DFT results

Compound & Space group & Case & Functional & Result & measured \\
\hline
tetragonal Pb$_{2}$SeTe & #123 & +0.75% strain applied along the [110] axis & GFN1-xTB (tight binding) & lowest optical-branch frequency at the BZ center (negative for an imaginary mode) -89.49 cm-1 & - \\
L12 TaIr3 & Pm-3m & +2.25% biaxial strain in the (001) plane, other dimensions held & GGA-PBEsol & lowest optical-branch frequency at the BZ center (negative for an imaginary mode) 106.2 cm-1 & - \\
orthorhombic LuVHg & #42 & -1% (010) biaxial strain & MACE-MPA-0 (machine-learned potential) & elastic strain energy 1.775 meV atom⁻¹; ⟨σ$_{∥}$⟩ (tension positive) -1.392 GPa & - \\
fluorite-type PtGa$_{2}$ & - & +1.6% (001) biaxial strain & SevenNet-0 (machine-learned potential) & elastic strain energy -1.003 meV atom⁻¹; ⟨σ$_{∥}$⟩ (tension positive) -0.343 GPa & - \\
orthorhombic Ta$_{2}$O$_{5}$ & #65 & - & GW (G₀W₀@PBE) & theoretical minimum direct band gap 4.057 eV & Ta2O5 (Amm2): band gap 4.0 eV (powder, diffuse reflectance) \\
tetragonal HfZrN$_{2}$ & #129 & sheared by +3.6% between the [100] and [001] axes & DFT-LDA & theoretical electronic band gap 0.00 eV & - \\
Sc4InN5 & R-3m & +1% biaxial strain in the (0001) plane & GGA-PBEsol & electron band mass 0.37 m0 & - \\
CaCuP & P63/mmc & -0.75% biaxial strain in the (0001) plane & PET-MAD-S 1.6 (machine-learned potential) & volume per atom 18.1 A^3/atom & - \\
cubic PtAg$_{3}$ & #221 & - & GGA-PBE & compression modulus 118 GPa & - \\
2H-ZnS & - & under biaxial strain of +2% in the (0001) plane, other dimensions fixed & GGA-PBE & lowest optical-branch frequency at the BZ center (negative for an imaginary mode) 70.08 cm-1; ε$_{∞}$ (isotropic average) 5.878 & unstrained ZnS (zincblende, F-43m): electronic permittivity 5.35 \\
GeSi3C3Sn & Pm & +0.75% uniaxial strain along [001] & PET-OMat-S (machine-learned potential) & volume per atom 14.3 A^3/atom & - \\
tetragonal MgSnN$_{2}$ & #122 & - & GGA-PBEsol & lowest optical-branch frequency at the BZ center (negative for an imaginary mode) 161.9 cm-1 & - \\